Benchmark for Rb2Zr3OF12 (R-3m)

Volume: measured: 14.16 Å³/atom (diffraction) | calculated: r2SCAN meta-GGA 14.33 Å³/atom
Lattice constant a: measured: 7.719 Å (diffraction) | calculated: DFT (PBEsol) 7.717 Å
Lattice constant c: measured: 29.63 Å (diffraction) | calculated: DFT (PBEsol) 29.77 Å